crystal & space group & system & functional & volume [Å³ per atom] & measured \\
\hline
Ga$_{2}$CS & R3m & under uniaxial strain of +2% in the [0001] direction & MACE-MPA-0 (machine-learned potential) & 16.2 & - \\
ScInSi2O7 & C2 & +1% biaxial strain in the (010) plane & SevenNet-l3i5 (machine-learned potential) & 12.3 & - \\
alpha-GeTe & R3m & at 1 GPa & PBE & 27.1 & GeTe (Fm-3m) at ambient pressure: volume 26.81 Å³/atom (diffraction) \\
Pb$_{7}$S$_{2}$Se$_{5}$ & R$\bar{3}$m & - & MACE-MPA-0 (machine-learned potential) & 29.4 & - \\
TiGeO$_{4}$ & Cmmm & - & MACE-MPA-0 (machine-learned potential) & 10.2 & - \\
Ag2CuIn & P3m1 & at 4 GPa & PET-OMAD-S (machine-learned potential) & 16.5 & - \\
ZrTeO4 & Cmmm & - & SevenNet-l3i5 (machine-learned potential) & 14.0 & - \\
CoNi4Si10 & R-3m & - & r²SCAN+rVV10 & 12.7 & - \\
chalcopyrite zinc silicon diarsenide & - & - & PBEsol & 21.4 & - \\
Ti3AlC & Pm-3m & - & PET-OMat-S (machine-learned potential) & 14.6 & - \\
YAl3N4 & Pm-3m & - & PET-MAD-S 1.6 (machine-learned potential) & 10.3 & - \\
CdI2-type hafnium(IV) sulfide & - & under biaxial strain of -3.6% in the (0001) plane & LDA & 19.5 & - \\
LiMgPdSn & F$\bar{4}$3m & - & r2SCAN & 16.9 & volume 16.54 Å³/atom (diffraction) \\
BaCaTi2O6 & P4mm & +2% uniaxial strain along [110] & rigid-ion Morse (force field) & 12.2 & - \\
tricalcium tungstate & P2$_{1}$/c & under biaxial strain of -0.8% in the (001) plane & SevenNet-l3i5 (machine-learned potential) & 13.2 & unstrained Ca3WO6 (P21/c): volume 12.91 Å³/atom (diffraction) \\
VNiSi & F-43m & - & PBE & 13.8 & - \\
Ti$_{2}$NbGe$_{6}$ & C222 & - & PBE & 16.2 & - \\
hexagonal GST225 & P$\bar{3}$m1 & under uniaxial strain of -1% in the [1$\bar{1}$00] direction & rev-vdW-DF2 & 30.0 & - \\
Pd$_{2}$GeSi & P2$_{1}$/m & - & SevenNet-0 (machine-learned potential) & 15.8 & - \\
Sn$_{2}$SiGeO$_{8}$ & Imm2 & - & MACE-MPA-0 (machine-learned potential) & 10.7 & - \\
fluorite-type PtSn2 & Fm-3m & - & LDA & 21.8 & volume 22.19 Å³/atom (diffraction) \\
MnP-type platinum monogermanide & - & under uniaxial strain of +1% in the [010] direction & PBEsol & 16.4 & unstrained PtGe (Pnma): volume 16.08 Å³/atom (diffraction) \\
TiCu & R$\bar{3}$m & - & PBEsol & 13.8 & TiCu (P4/mmm): volume 14.08 Å³/atom (diffraction) \\
TaWS$_{2}$Te$_{2}$ & Cm & under uniaxial strain of +3% in the [010] direction & rev-vdW-DF2 & 22.3 & - \\